Crystal & Space group & System & Functional & Remark & Result & experiment \\
\hline
AlZn$_{2}$Ag$_{4}$ & I4/mmm & - & DFT-r2SCAN & - & formation enthalpy 0.0 eV/atom & - \\
AlSF & P4/nmm & - & DFT-PBEsol & - & volume per atom 13 Å³ per atom & - \\
Zn$_{3}$Be$_{2}$S$_{2}$Te$_{3}$ & R3m & - & DFT-PBEsol & doubtful & relative permittivity ε$_{r}$ (electronic contribution, averaged over directions) 7.541; long-wavelength refractive index n$_{∞}$ averaged over polarisation directions 2.746 & - \\
InGa4N5 & I-4 & - & DFT-r2SCAN & - & volume per atom 12 Å³ per atom & - \\
MgLiBO$_{3}$ & P$\bar{1}$ & - & r²SCAN+D3(BJ)-ATM & - & relative permittivity ε$_{r}$ (electronic contribution, averaged over directions) 2.602; long-wavelength refractive index n$_{∞}$ averaged over polarisation directions 1.613 & - \\
HfPdCuIn & F-43m & +4.5% biaxial strain in the (110) plane, other dimensions held & SevenNet-l3i5 (machine-learned potential) & - & softest optical mode frequency at q = 0 (negative if unstable) 40.16 cm-1 & - \\
2H-WSe$_{2}$ & P6$_{3}$/mmc & -1.5% uniaxial strain along [11-20] & rev-vdW-DF2 & - & volume per atom 20 Å³ per atom & unstrained WSe2 (P63/mmc): volume = 20.15 Å³/atom (diffraction) \\
Ga3AlN4 & R3m & +1.6% uniaxial strain along [11-20], other dimensions held & DFT-HSE06 & without LO-TO splitting & highest-frequency Γ mode without LO–TO splitting 785 cm-1 & - \\
Ba$_{2}$Li$_{2}$PAs & P$\bar{6}$m2 & - & DFT-HSE06 & - & calculated E$_{g}$ (direct) 1.612 eV; harmonic mean of the directional hole effective masses 0.357 m_e & - \\
α-CdSO4 & Pmn21 & at 8 GPa & DFT (LDA) & - & volume per atom 11 Å³ per atom & CdSO4 (Pmn21) at ambient pressure: volume = 12.12 Å³/atom (diffraction) \\
Si5C2Ge2Sn & R3m & - & DFT-PBEsol & - & density of electronic states g(E) within roughly 0.2 eV on either side of the Fermi level 0.271 states/eV per atom & - \\
Mo$_{2}$LaSi$_{2}$N & I4/mmm & - & DFT-r2SCAN & - & formation enthalpy -0.7 eV/atom & - \\
Zn$_{4}$SeTe$_{3}$ & P3m1 & - & PET-OMat-S (machine-learned potential) & - & softest optical mode frequency at q = 0 (negative if unstable) 32.07 cm-1; lattice thermal conductivity at 300 K, averaged over x, y and z 7.265 W m⁻¹ K⁻¹; 300 K lattice thermal conductivity (LTC) transverse to the c axis 7.559 W m⁻¹ K⁻¹; c-axis lattice thermal conductivity at 300 K 6.676 W m⁻¹ K⁻¹; direction-averaged lattice contribution to the thermal conductivity at 300 K with every element isotopically pure 7.472 W m⁻¹ K⁻¹ & - \\
PdRh2 & Immm & - & DFT-r2SCAN & - & electron-phonon resistivity at 300 K 12 μΩ·cm & - \\
AlBaNaH$_{6}$ & F$\bar{4}$3m & - & DFT-r2SCAN & - & CBM effective mass 0.42 m_e & - \\
Ir$_{2}$Sc$_{3}$YMg$_{4}$ & Amm2 & - & DFT-r2SCAN & without LO-TO splitting & highest-frequency Γ mode without LO–TO splitting 262 cm-1 & - \\